Calculated properties

DFT-HSE06 gives CuHg2AlTe4 [Pmn2_1, #31] a calculated least direct gap of 1.01 eV, a calculated band gap with spin-orbit coupling of 0.77 eV and a calculated least direct gap with spin-orbit coupling of 0.77 eV.
DFT-HSE06 predicts that Ra3CaU2O9 [P-3m1] has a calculated least direct gap of 3.90 eV.
DFT-HSE06 gives Ca2HgCl6 [C2/m] a calculated least direct gap of 4.03 eV, a calculated band gap with spin-orbit coupling of 3.75 eV and a calculated least direct gap with spin-orbit coupling of 4.00 eV.
DFT-HSE06 predicts that Rb3Bi(AsO4)2 [P-3m1, #164] has a calculated least direct gap of 4.54 eV, a calculated band gap with spin-orbit coupling of 3.50 eV and a calculated least direct gap with spin-orbit coupling of 4.03 eV.
DFT-HSE06 predicts that K2YbCuCl6 [Fm-3m, #225] has a calculated least direct gap of 1.30 eV.
DFT-HSE06 gives Ag2PbCuBr6 [P1, #1] a calculated least direct gap of 0.86 eV.
DFT-HSE06 gives Ce2ZrSe5 [Pnma] a calculated least direct gap of 1.34 eV.
DFT-HSE06 gives CaYAgS3 [Cmcm, #63] a calculated least direct gap of 2.82 eV and a calculated band gap with spin-orbit coupling of 2.57 eV.
DFT-HSE06 predicts that Tl2NdPmSe4 [P2/m, #10] (remark: 4f levels left out) has a calculated least direct gap of 1.75 eV, a calculated band gap with spin-orbit coupling of 1.60 eV and a calculated least direct gap with spin-orbit coupling of 1.71 eV.
DFT-HSE06 predicts that Bi2MgMnO6 [P2_1/c, #14] has a calculated least direct gap of 2.74 eV and a calculated band gap with spin-orbit coupling of 2.32 eV.
DFT-HSE06 predicts that C16H20Cl2FeMnN6O2 [P-1, #2] has a calculated least direct gap of 4.71 eV.
DFT-HSE06 gives Ge3SCl4 [Cc, #9] a calculated least direct gap of 3.66 eV and a calculated band gap with spin-orbit coupling of 3.57 eV.
DFT-HSE06 gives Ac3WO7 [Cmcm, #63] a calculated least direct gap of 1.62 eV.
DFT-HSE06 predicts that norsethite barium magnesium carbonate [R-3m, #166] has a calculated least direct gap of 6.15 eV and a calculated band gap with spin-orbit coupling of 6.05 eV.
DFT-HSE06 gives V2Ru3Ge2 [R3m, #160] a calculated least direct gap of 1.52 eV, a calculated band gap with spin-orbit coupling of 0.77 eV and a calculated least direct gap with spin-orbit coupling of 1.49 eV.
r2SCAN+rVV10 gives PbTmInBr6 [P-31c, #163] (remark: 4f levels left out) a calculated least direct gap of 3.33 eV.
DFT-HSE06 predicts that CsK2Sr2Cl7 [C2/m, #12] has a calculated least direct gap of 6.08 eV and a calculated band gap with spin-orbit coupling of 5.97 eV.
DFT-HSE06 gives CuC6O4N8H4 [P-1, #2] a calculated least direct gap of 3.94 eV.
DFT-HSE06 gives Ga2UCl6 [P21/c] a calculated least direct gap of 3.12 eV.
DFT-HSE06 predicts that AgZn2InS4 [I-42m, #121] has a calculated least direct gap of 2.18 eV and a calculated band gap with spin-orbit coupling of 2.17 eV. In experiments on Ag0.5In0.5ZnS2 (alloy), the optical gap is 1.95 eV (solid solution of ZnS and AgInS2).
DFT-HSE06 gives LiTl2MoCl6 [R-3m, #166] a calculated least direct gap of 3.48 eV.
DFT-HSE06 predicts that LiAg2AsSe4 [I-4, #82] has a calculated least direct gap of 1.33 eV and a calculated band gap with spin-orbit coupling of 1.29 eV.
DFT-r2SCAN predicts that BaZnGaF7 [P2_1/c, #14] has a calculated least direct gap of 5.68 eV.
DFT-HSE06 gives C10H22N4O10 [C2, #5] a calculated least direct gap of 4.50 eV and a calculated band gap with spin-orbit coupling of 4.44 eV.
DFT-HSE06 gives C9H14N2O2S2 [P-1] a calculated least direct gap of 3.62 eV and a calculated band gap with spin-orbit coupling of 3.60 eV.
DFT-HSE06 predicts that MgNiGe2O6 [C2/c, #15] has a calculated least direct gap of 4.09 eV.
DFT-HSE06 gives monoclinic germanium phosphide [C2/m, #12] a calculated least direct gap of 1.34 eV and a calculated band gap with spin-orbit coupling of 1.11 eV. Experimentally, it has a band gap of 0.9 eV.
r2SCAN+rVV10 predicts that ordered InI0.2Cl0.8 [C2/m, #12] has a calculated least direct gap of 1.04 eV and a calculated band gap with spin-orbit coupling of 1.01 eV.
DFT-HSE06 predicts that potassium tetraperoxoniobate [I-42m, #121] has a calculated least direct gap of 4.77 eV and a calculated band gap with spin-orbit coupling of 4.63 eV.
DFT-HSE06 predicts that BaInAlTe4 [P4/nbm, #125] has a calculated least direct gap of 1.83 eV, a calculated band gap with spin-orbit coupling of 1.36 eV and a calculated least direct gap with spin-orbit coupling of 1.53 eV.
DFT-HSE06 gives CuCr2O6 [P-1, #2] a calculated least direct gap of 2.30 eV.
DFT-HSE06 predicts that CuAlCr4S8 [F-43m, #216] has a calculated least direct gap of 2.12 eV.